Simulation summary

Task: estimate the RS-DDH result for Rb2TaSI5 (space group I4mm) (on the lattice of Rb2TaSBr5).
Answer: calculated bandgap energy 1.68 eV

Task: estimate the HSEsol result for HfTa2C2 (space group Immm).
Answer: calculated bandgap energy 0.00 eV

Q: What does DFT-PBEsol give for nickel monophosphide (space group Cmcm, orthorhombic)?
A: The calculated bandgap energy is 0.00 eV.

Task: estimate the DFT-HSE06 result for Ta4CuAl3 (space group P3m1).
Answer: calculated bandgap energy 0.00 eV

Task: estimate the GW (G0W0 from r2SCAN) result for CsYHgBr6 (space group P312) (at 1 GPa).
Answer: calculated bandgap energy 4.08 eV

When Si0.5Ge0.5 (alloy, amorphous) is measured, the optical gap is 1.43 eV (film, hydrogenated a-Si,Ge:H, about 50 at.% Ge, magnetron sputtered, Tauc plot).
Task: estimate the DFT-HSE06 result for zinc blende SiGe (uniaxial strain ε = +2.4% along [001]).
Answer: calculated bandgap energy 0.94 eV

Q: What does AK13 give for Li₆PN (space group P3̄m1, trigonal) (periodic 2/2 multilayer)?
A: The calculated bandgap energy is 1.73 eV.

Task: estimate the r2SCAN+D3(BJ) result for Mg₂HfO₄ (space group C2/m, monoclinic) (under biaxial strain of -1.5% in the (100) plane).
Answer: calculated bandgap energy 4.53 eV

Q: What does PBEsol+D3 give for In2PAs (space group R3m) (+3% biaxial strain in the (0001) plane, other dimensions held) (remark: doubtful: the gap is so narrow that the bands may be crossed or inverted)?
A: The calculated bandgap energy is 0.03 eV.

Task: estimate the DFT-HSE06 result for Mg₃Cu₆AlGa₂ (space group C2/m, monoclinic).
Answer: calculated bandgap energy 0.00 eV

As measured, Mg2SiO4 (forsterite, Pnma) has a band gap of 8.7 eV (300 K, normal-incidence specular reflectance).
Task: estimate the B1WC result for Mg2SiO4 (space group I-42d).
Answer: calculated bandgap energy 6.05 eV

Task: estimate the DFT-r2SCAN result for Zn₃Al (space group Pm3̄m, cubic).
Answer: calculated bandgap energy 0.00 eV

Task: estimate the DFT-r2SCAN result for BaScAl (space group I4/mmm, tetragonal).
Answer: calculated bandgap energy 0.00 eV

As measured, unstrained V2O5 (orthorhombic, Pmmn) has an optical gap of 2.2 eV (single crystal, optical absorption edge).
Task: estimate the DFT-r2SCAN result for orthorhombic vanadium pentoxide (space group Pmmn, orthorhombic) ([010] axis strained by +4.5%, remaining dimensions unchanged).
Answer: calculated bandgap energy 2.18 eV

Q: What does SCAN+rVV10 give for InAl₃P₄ (space group P4̄m2, tetragonal) (at a pressure of 2 GPa)?
A: The calculated bandgap energy is 1.79 eV.

In experiments on BaSrMo2O8 (alloy, I41/a), the band gap is 4.71 eV (nanostructure, UV-visible absorption).
Task: estimate the DSH result for BaSrMo₂O₈ (space group Pm, monoclinic) (under biaxial strain of -1.6% in the (100) plane).
Answer: calculated bandgap energy 7.64 eV

Task: estimate the optB88-vdW result for PdCo8 (space group I4/mmm) (+1% biaxial strain in the (001) plane).
Answer: calculated bandgap energy 0.00 eV

Q: What does DFT-HSE06 give for SrAuGa₃ (space group I4mm, tetragonal)?
A: The calculated bandgap energy is 0.00 eV.

Q: What does DFT-HSE06 give for B₂AsN (space group P4̄m2, tetragonal) (at a pressure of 4 GPa)?
A: The calculated bandgap energy is 0.89 eV.

Task: estimate the DFT-HSE06 result for Si3GeSn2 (space group I-4m2).
Answer: calculated bandgap energy 0.92 eV

Q: What does DFT (LDA) give for Pb3Sn3Se4S2 (space group P1)?
A: The calculated bandgap energy is 0.25 eV.

Q: What does r2SCAN-L give for MgZr₂Au₃ (space group P4/mmm, tetragonal)?
A: The calculated bandgap energy is 0.00 eV.

Task: estimate the DFT-PBEsol result for InGa (space group Fd3̄m, cubic).
Answer: calculated bandgap energy 0.00 eV

Q: What does DFT-HSE06 give for YLuZnIn (space group I4̄m2, tetragonal)?
A: The calculated bandgap energy is 0.00 eV.